Computed values

Compound	Space group	Case	Method	Remark	Result	lab value
wurtzite lithium chloride	-	-	PBE	without LO-TO splitting	highest-frequency Γ mode without LO–TO splitting 363 cm⁻¹	LiCl (Fm-3m): highest zone-centre phonon = 201 cm⁻¹ (film, far-infrared transmission)
ZrNb5	No. 10	+1.5% strain applied along the [010] axis	ADP (force field)	-	strain energy 1.359 meV per atom; stress along the uniaxial loading direction (positive for tension) 1.605 GPa	-
Y2PdInGe4	P4/mmm	-	PET-OMAD-S (machine-learned potential)	without LO-TO splitting	highest-frequency Γ mode without LO–TO splitting 217 cm⁻¹	-
In2PAs	No. 31	-	LDA	doubtful: the gap is so narrow that the bands may be crossed or inverted	calculated minimum vertical band gap 0.080 eV	-
Zn3SiO5	No. 129	biaxial ε∥ = +0.5%, (001) plane	PBE	-	cell length a 6.498 Å; cell parameter along the c axis 4.712 Å; theoretical density 5.077 g/cc; average nearest-neighbor distance 1.813 Å; shortest Zn nearest-neighbour distance 1.914 Å; longest center-to-vertex distance in the Zn coordination polyhedron 2.396 Å	-
BAlN2	No. 156	-	MACE-MPA-0 (machine-learned potential)	-	energy difference ΔE with respect to the Cm phase 32.85 meV per atom	-
Ta2O5	Pmmn	+2% biaxial strain in the (100) plane	PBE	-	calculated bandgap energy 2.37 eV	unstrained Ta2O5 (phase not stated): band gap = 3.85 eV (crystalline)
FeSb	Cmcm	-2.4% biaxial strain in the (001) plane	LDA	-	net magnetization 0.00 μB/atom	-
HfTiMo2Si8	No. 6	+1.6% (100) biaxial strain, out-of-plane dimension fixed	PBEsol	-	density of states within about 0.4 eV of the Fermi energy 0.429 states/eV per atom; strain energy 7.955 meV per atom; average in-plane stress (tensile positive) 5.284 GPa	-
antifluorite magnesium stannide	No. 225	-	PBE+D3(BJ)	-	volume per atom 25.3 A^3/atom	volume = 25.73 Å³/atom (diffraction)
tetragonal indium monotelluride	-	-1.5% strain applied along the [110] axis	PET-OMAD-S (machine-learned potential)	-	strain energy 0.783 meV per atom; stress along the uniaxial loading direction (positive for tension) -0.547 GPa	-
normal spinel cobalt gallate	-	+2% strain applied along the [110] axis	PBE	-	volume per atom 10.8 A^3/atom	-
CoCl2 (cobalt chloride)	-	2D sheet, in-plane strain: +1.2%, biaxial	PBE	-	net magnetization 1.00 μB/atom	-
Zn2In2O5	-	2D sheet, in the unit cell of Cd2In2O5	RPBE	-	EA 6.04 eV	-
ZrTaTe4	No. 164	-0.75% strain applied along the [11-20] axis	LDA	-	volume per atom 25.7 A^3/atom	-
HfZrO4 (HZO)	No. 88	-	SevenNet-0 (machine-learned potential)	-	energy difference ΔE with respect to the Pban phase 0.470 meV per atom	-